First-principles data

With GGA-PBE, we obtain for monoclinic Ge$_2$SSe$_3$ (No. 5) (subjected to +2% equibiaxial strain parallel to (100), a {001} plane of the underlying tetragonal lattice) a unit-cell parameter a of 10.98 Å, a unit-cell parameter b of 6.189 Å and a unit cell dimension c of 6.064 Å.
With LDA, we obtain for monoclinic GeSiN$_2$O(010) (No. 9) (t$_{film}$ = 8.4 Å) an E$_{surf}$ of 2.08 J/m^2.
With LDA, we obtain for a sheet of BiSbTe3 (P2/m) (2 layers) (remark: doubtful: differences from other cells or methods may come from unequal k-meshes, smearings or other settings) an energy of cleavage of 0.37 J/m^2.
With LDA, we obtain for IrPtGe2 (Pmn21) a unit-cell parameter a of 3.647 Å, a unit-cell parameter b of 5.490 Å, a unit cell dimension c of 6.141 Å, a D$_{calc}$ of 14.38 g/cm3, a mean distance to the closest neighbouring atom of 2.452 Å and a shortest interatomic distance d$_{min}$ of 2.438 Å.
With GGA-PBEsol, we obtain for a neutral vacancy on the O sublattice (next to 2 Si) in orthorhombic TiSi$_2$O$_6$ (No. 21) (36-atom host supercell) a theoretical widest band gap in the vicinity of the Fermi level of 3.667 eV and a theoretical occupied-unoccupied gap of 3.667 eV.
With GGA-PBE, we obtain for FeB-type hafnium monosilicide a unit-cell parameter a of 6.899 Å, a unit-cell parameter b of 3.794 Å, a unit cell dimension c of 5.248 Å, a D$_{calc}$ of 9.990 g/cm3, a mean distance to the closest neighbouring atom of 2.591 Å and a shortest interatomic distance d$_{min}$ of 2.473 Å. Experimentally, it has a = 6.889, b = 3.772, c = 5.223 Å (diffraction, on the paper's own axes) and a density of 10.28 g/cm³ (X-ray).
With LDA+U, we obtain for a two-dimensional structure of orthorhombic Ti$_2$N$_2$FBr (No. 25) (1 monolayer) an energy of cleavage of 0.27 J/m^2.
Calculations on rhombohedral Lu$_2$Zn$_{17}$ (No. 166) with r²SCAN yield a near-Fermi-level density of states (DOS, window half-width ≈ 0.4 eV) of 0.212 states/eV per atom.
Calculations on a two-dimensional structure of trigonal TiAsCl (No. 156) (3-layer-thick film) with HSEsol (remark: doubtful) yield an electron affinity of 4.15 eV.
With LDA, we obtain for neutral interstitial Cu in trigonal GeSi$_5$ (No. 164) (48-atom host supercell) (remark: doubtful: the moment doesn't fit the electron count, so bands are partly filled on this k-mesh) a M$_{tot}$ per cell of 0.533 μ_B and a maximum atom-resolved spin moment of 0.079 μ_B.
Calculations on orthorhombic Pd$_3$RuPt$_2$Si$_3$ (No. 38) with MACE-MPA-0 (machine-learned potential) yield a V/N of 14.4 Å^3/atom.
With GGA-PBEsol, we obtain for a (010) thin film of Pt$_2$GeSi (≈12-Å-thick layer with the outermost Ge substituted by Pd, indices in the ordered crystal's lattice basis) a near-Fermi-level density of states (DOS, window half-width ≈ 0.2 eV) of 0.326 states/eV per atom.